DFT-PBEsol gives Ga₅N₂As₃ (Imm2, #44) (at 3 GPa) a volume per atom of 16.9 Å3/atom.
DFT-PBE gives TaNbMo₃ (R3m, #160) a volume per atom of 16.7 Å3/atom.
DFT (LDA) predicts that Hf₃S₄Se₂ (P-3m1, #164) (-1% biaxial strain in the (0001) plane) has a volume per atom of 21.1 Å3/atom.
DFT-PBEsol gives TaRu2Co (P4/mmm) a volume per atom of 13.5 Å3/atom.
DFT-PBE predicts that CoCuGe₂ (Pmn2₁, #31) has a volume per atom of 14.2 Å3/atom.
DFT-PBE gives CdSnSi₂O₇ (C2, #5) (-0.75% biaxial strain in the (001) plane) a volume per atom of 12.3 Å3/atom.
rev-vdW-DF2 gives B2NAs (P-6m2) a volume per atom of 13.4 Å3/atom.
CHGNet 0.3.0 (machine-learned potential) gives β-tungsten diphosphide (-0.5% biaxial strain in the (100) plane) a volume per atom of 15.0 Å3/atom. In experiments on unstrained WP2 (Cmc21), the volume is 14.64 Å³/atom (diffraction).